Task: estimate the TPSSh result for BeAs2 (space group C2/c) (-1.6% biaxial strain in the (001) plane).
Answer: computed smallest direct gap 0.980 eV

Q: What does DFT-PBEsol give for rhombohedral C13P2 (space group No. 166)?
A: The computed smallest direct gap is 2.124 eV.

Q: What does r2SCAN0 give for orthorhombic ordered Sr0.5Ca0.5PbS2 (space group No. 74)?
A: The computed smallest direct gap is 3.733 eV.

Q: What does B3PW91 give for monoclinic LuBiSi2O7 (space group No. 5)?
A: The computed smallest direct gap is 5.330 eV and the median energy of the optical transitions is 11.15 eV.

Q: What does hybrid DFT (HSE06) give for tetragonal SrHfO3 (under uniaxial strain of -0.75% in the [110] direction)?
A: The computed smallest direct gap is 5.702 eV, the energy relative to the unstrained cell is 0.750 meV/atom and the uniaxial stress, positive in tension is -2.165 GPa.
Experiment gives SrHfO3 (Pnma) a band gap of 6.1 eV (film, spectroscopic ellipsometry).

Task: estimate the B1WC result for trigonal CaRhO6Br (space group No. 149).
Answer: computed smallest direct gap 2.627 eV

Q: What does DFT (r2SCAN) give for tetragonal Ca2AsH (space group No. 129)?
A: The computed smallest direct gap is 1.882 eV.

Task: estimate the hybrid DFT (HSE06) result for chalcopyrite AgAlSe2 (uniaxial ε_[110] = +1.6%, ε⊥ = 0).
Answer: computed smallest direct gap 2.308 eV, median energy of the optical transitions 6.561 eV, energy relative to the unstrained cell 1.611 meV/atom and uniaxial stress, positive in tension 1.366 GPa
When unstrained AgAlSe2 (I-42d) is measured, the band gap is 2.7 eV (powder, diffuse reflectance).